{"formula": "Hf3 S2 Se1 Te3", "sg": "Cm, no. 8", "case": "neutral Te vacancy (site 3 of 3), vs. pure elements, 27 atoms/cell", "xc": "HSE06+D3(BJ)", "remark": "doubtful: it includes the strain energy of another functional's geometry", "formation energy [eV]": 3.81}
{"formula": "Mg2 Pt9 Ru1", "sg": "P4/mmm, no. 123", "case": "Ir atom occupying a Pt lattice site (site 3 of 4), 1 in every 18 substituted", "xc": "OFR2", "remark": "doubtful: it includes the strain energy of another functional's geometry", "substitution energy [eV]": 0.69}
{"formula": "Au1 La4 Ru1", "sg": "C2/c, no. 15", "case": "(010) slab, t_film = 12.7 Å", "xc": "r2SCAN+SOC", "work function [eV]": 2.97}
{"formula": "Au4 Cu2 Sr3", "sg": "C2/m, no. 12", "xc": "r²SCAN", "volume [Å³ per atom]": 24.4}
{"formula": "ordered Mg0.25Zn0.75Te", "sg": "P3m1, no. 156", "xc": "HSE", "calculated smallest direct gap [eV]": 2.211, "expt.": "Mg0.25Zn0.75Te (alloy, F-43m): band gap 2.4 eV (UV-vis-NIR transmittance)"}
{"formula": "Sr2Pt4Ga3Sn", "sg": "P-4m2", "case": "neutral Sn interstitial, 30-atom cell, from the pure elements", "xc": "HSE", "remark": "doubtful: it includes the strain energy of another functional's geometry", "formation energy [eV]": 1.76}
{"formula": "Co1 Ge1 Mn2", "sg": "P4/mmm, no. 123", "case": "neutral N interstitial defect, 32 atoms/cell", "xc": "r²SCAN", "density of states within about 0.4 eV of the Fermi level [states/eV per atom]": 0.608, "spin polarisation near the Fermi level [%]": -22.72, "net spin moment of the cell [μB]": 52.13, "largest spin moment on one atom [μB]": 2.957}
{"formula": "Ga1 In1 Zn1", "sg": "C2/m, no. 12", "case": "(001) slab, t_film = 6.0 Å", "xc": "HSE", "calculated band gap [eV]": 0.00}
{"formula": "Ag3 Al4 In1 La2", "sg": "P-4m2, no. 115", "case": "Cd atom occupying an Ag lattice site (5-fold site), 1 in every 12 substituted", "xc": "r2SCAN+SOC", "density of states within about 0.4 eV of the Fermi level [states/eV per atom]": 0.413}
{"formula": "In3GaS4Te2", "sg": "Cm", "xc": "mBEEF", "density of states within about 0.4 eV of the Fermi level [states/eV per atom]": 0.051}
{"formula": "Hg1 Na1 O4 P1", "sg": "Cmcm, no. 63", "case": "As atom occupying a P lattice site, 1 in every 4 substituted", "xc": "DFT-LDA", "remark": "doubtful: it includes the strain energy of another functional's geometry", "substitution energy [eV]": 4.14}
{"formula": "Pt1 Sb1 Sr1", "sg": "P-6m2, no. 187", "case": "neutral H interstitial defect, 24 atoms/cell", "xc": "HSE", "density of states within about 0.4 eV of the Fermi level [states/eV per atom]": 0.385}
{"formula": "Hf1 In2 O7 Si1", "sg": "Cm, no. 8", "case": "(010) slab, t_film = 13.2 Å", "xc": "HISS", "calculated band gap [eV]": 5.08}
{"formula": "ordered InAs0.5Sb0.5", "sg": "P4/nmm, no. 129", "case": "Si atom occupying an As lattice site, 1 in every 8 substituted", "xc": "r²SCAN", "density of states within about 0.4 eV of the Fermi level [states/eV per atom]": 0.353}
{"formula": "B3 aluminum phosphide", "case": "Sb atom occupying a P lattice site, 1 in every 27 substituted", "xc": "HSE", "calculated widest gap near the Fermi level [eV]": 2.072, "calculated gap between filled and empty levels [eV]": 2.072, "expt.": "undoped AlP (F-43m): band gap 2.45 eV (300 K, indirect)"}
{"formula": "Cd2HgS2Se", "sg": "I-4m2", "case": "Br substituting for S, 1 in 10", "xc": "HSE", "calculated widest gap near the Fermi level [eV]": 1.166, "calculated gap between filled and empty levels [eV]": 0.000}